PET-OMat-S (machine-learned potential) predicts that FeScB2O6 [R-3] (remark: not the ground state) has a softest optical mode frequency at q = 0 (negative if unstable) of 206.2 1/cm.

GGA-PBEsol gives AuCuRb2O4 [Amm2] an average electron effective mass of 1.56 m₀.

Measurements on Sn3N4 (γ, spinel, Fd-3m) find a band gap of 1.6 eV (direct, approximate). SCAN0 predicts that Sn3N4 (tin nitride) [R-3m] has a calculated min. direct gap of 1.716 eV.

GGA-PBEsol gives InAsO4 (indium arsenate) [Cmmm] (remark: doubtful: the gap is so narrow that the bands may be crossed or inverted) a calculated band gap of 0.03 eV.

optB88-vdW gives Pb3SnMg2As4 [Pm] a calculated band gap of 0.00 eV.

GGA-PBEsol gives SiC (silicon carbide) [Imm2] ((010) biaxial strain, ε = +1.5%) a largest Si–ligand distance in the first coordination shell of 1.949 Å and an out-of-plane strain normal to (010) of -0.534 %.

r²SCAN predicts that Ge6S2Se3Te [P2/m] has a ⟨dNN⟩ (Ge site, 6-fold coordination) of 2.805 Å.

DFT-LDA predicts that AlB4N5 [I-4m2] has an average electron effective mass of 0.50 m₀.

r2SCAN+D3(BJ) predicts that Mo3S4SeTe [Cm] has a formation enthalpy of -0.88 eV atom⁻¹.

r²SCAN gives V2Pd [Fd-3m] a formation enthalpy of -0.07 eV atom⁻¹.

r²SCAN gives Al2CuNiZn2Ti2 [P-4m2] a phonon-limited basal-plane resistivity at 300 K of 47.69 μΩ cm, an e-ph resistivity at 300 K (I ∥ c) of 46.22 μΩ cm, a dimensionless electron–phonon coupling λel-ph of 0.609 and an electronic MFP λe (T = 300 K) of 3.269 nm.

HSE predicts that Z-phase CrTaN [P4/nmm] has a softest optical mode frequency at q = 0 (negative if unstable) of 113.6 1/cm.

r²SCAN predicts that Ga4BNP4 [Cm] has an average electron effective mass of 0.34 m₀.

GGA-PBEsol predicts that LiC2HO2 [P-1] (+1.5% uniaxial strain along [100]) has a softest optical mode frequency at q = 0 (negative if unstable) of 101.9 1/cm, a direction-averaged optical dielectric constant of 2.770 and a n∞ (orientational average) of 1.664.

PET-MAD-S 1.6 (machine-learned potential) gives IrSbTe [P213] a formation enthalpy of -0.48 eV atom⁻¹.

GGA-PBEsol predicts that KNbCl6 (potassium hexachloroniobate(V)) [R-3] (pressure: 8 GPa) has a static εr of 10.7.

GGA-PBEsol gives V3Ta2MoC3 [P3m1] a K0 of 252 GPa.

rev-vdW-DF2 gives Zr3AgZn2 [P4/mmm] (-0.8% biaxial strain in the (001) plane) an electronic density of states near the Fermi level (within about 0.2 eV) of 0.656 states/eV per atom.

HSE03 gives Ni2B [I4/mcm] (-1% biaxial strain in the (001) plane) (remark: without LO-TO splitting) a top zone-centre optical mode of 475 1/cm.

HISS predicts that LuLiSTe [P3m1] has a calculated band gap of 2.80 eV.

r2SCAN+D3(BJ) predicts that BiMgBaF [P4/nmm] ((001) biaxial strain, ε = -2%) has a softest optical mode frequency at q = 0 (negative if unstable) of 64.12 1/cm, a direction-averaged optical dielectric constant of 7.065 and a n∞ (orientational average) of 2.658.

rVV10 predicts that ordered PtS0.75Se0.75Te0.5 [P3m1] has a stiffness matrix element C44 of 11.77 GPa and a Poisson's ratio (Voigt–Reuss–Hill average) of 0.298.

BEEF-vdW predicts that Zr3S3Se2Te [P3m1] ((0001) biaxial strain, ε = -0.8%) has a cell volume per atom of 26.6 Å³ per atom.

AM05 gives CdZrN2 [R-3m] (remark: doubtful) a direction-averaged hole mass mh (harmonic mean) of 0.603 m₀.

r2SCAN+D3(BJ) predicts that 1T-titanium disulfide [P-3m1] (shear strain of +2.4% between the [1-100] and [11-20] directions) (remark: without LO-TO splitting) has a top zone-centre optical mode of 380 1/cm.

GGA-PBEsol predicts that ordered Ti2Mo0.5W0.5C2 [Pm] has a K0 of 243 GPa.

HSE gives ordered Mg0.5Zn0.5IrGa [P-3m1] a cell volume per atom of 14.5 Å³ per atom.

r²SCAN predicts that Al2Sc2InYN6 [Cm] (shear strain of +3% between the [001] and [010] directions) has a mean nearest-neighbor separation of 2.134 Å, a shortest In–X distance (X in the first shell) of 2.249 Å and a largest In–ligand distance in the first coordination shell of 2.382 Å.

HSE gives MgAu2ZnGa [P3m1] a softest optical mode frequency at q = 0 (negative if unstable) of 62.56 1/cm.

In the lab, ZrSiO4 (I41/a) shows a volume of 10.09 Å³/atom (diffraction). rigid-ion Morse (force field) gives reidite (ZrSiO4) [I41/a] a cell volume per atom of 9.9 Å³ per atom.

r2SCAN0 predicts that SnCu2MgTe3Se [Cm] has a calculated band gap of 1.85 eV.

HISS gives Nb2VMn3Al6 [Imm2] (remark: doubtful) a direction-averaged hole mass mh (harmonic mean) of 0.251 m₀.